Simulation summary

* Al4PAs3 [R3m]: DFT (LDA) (remark: doubtful: it includes the strain energy of another functional's geometry) energy of formation -0.53 eV per atom
* CdMgSSe [P3m1]: MACE-MPA-0+D3(BJ) (machine-learned potential) energy of formation -0.99 eV per atom
* Y₂MgB₆ [R3̄m]: DFT-PBEsol energy of formation -0.43 eV per atom
* TiTa₃Al₂C₂ [P3m1]: DFT-r2SCAN energy of formation -0.69 eV per atom
* Ag3Au [Fm-3m]: DFT-PBE energy of formation -0.01 eV per atom
* A15 V3Si [Pm-3n]: DFT-PBEsol energy of formation -0.52 eV per atom [experiment: formation enthalpy -36 kcal/mol, or -0.39 eV/atom (298 K)]
* Ru2Al3 [I4/mmm]: DFT-PBE energy of formation -0.68 eV per atom
* Ta2WN3 [P-6]: DFT-r2SCAN energy of formation -0.89 eV per atom
* Cu2InScO4 [R-3m]: DFT-PBEsol energy of formation -1.81 eV per atom
* Nb₂MoCN₂ [P6̄m2]: DFT-PBE energy of formation -0.69 eV per atom
* hexagonal Na3Sb [P63/mmc]: DFT-PBE energy of formation -0.43 eV per atom [experiment: formation enthalpy -200 kJ/mol]
* ZrVSi2 [P4/mmm]: DFT-PBE energy of formation -0.24 eV per atom
* full-Heusler YPd₂Sn: DFT (LDA) energy of formation -0.91 eV per atom
* Zr₂Ni [I4/mcm]: DFT (LDA) energy of formation -0.36 eV per atom [experiment: formation enthalpy -93.5 kJ/mol, or -0.323 eV per atom (by direct synthesis calorimetry)]
* YGaN₂ [P3m1]: DFT-PBE (remark: doubtful: it includes the strain energy of another functional's geometry) energy of formation -0.82 eV per atom
* Sr3La [Pm-3m]: PET-OMAD-S (machine-learned potential) energy of formation 0.22 eV per atom
* CaMg₂As₂ [P3̄m1]: PET-OMAD-S (machine-learned potential) energy of formation -0.95 eV per atom
* WHfSi [I4mm]: MACE-MPA-0 (machine-learned potential) energy of formation -0.26 eV per atom
* AgAu2 [I4/mcm]: SevenNet-0 (machine-learned potential) energy of formation 0.13 eV per atom
* ReAl₂ [P6₃/mmc]: DFT-PBEsol energy of formation 0.31 eV per atom
* HfNbC2 [P4/mmm]: DFT-PBEsol energy of formation -0.82 eV per atom
* MgHg₂Te₃ [I4̄m2]: PET-OMAD-S (machine-learned potential) energy of formation -0.36 eV per atom
* In₂PSb [P4̄m2]: PBE+D3 energy of formation -0.16 eV per atom
* AgCuIn [F-43m]: DFT-r2SCAN energy of formation 0.09 eV per atom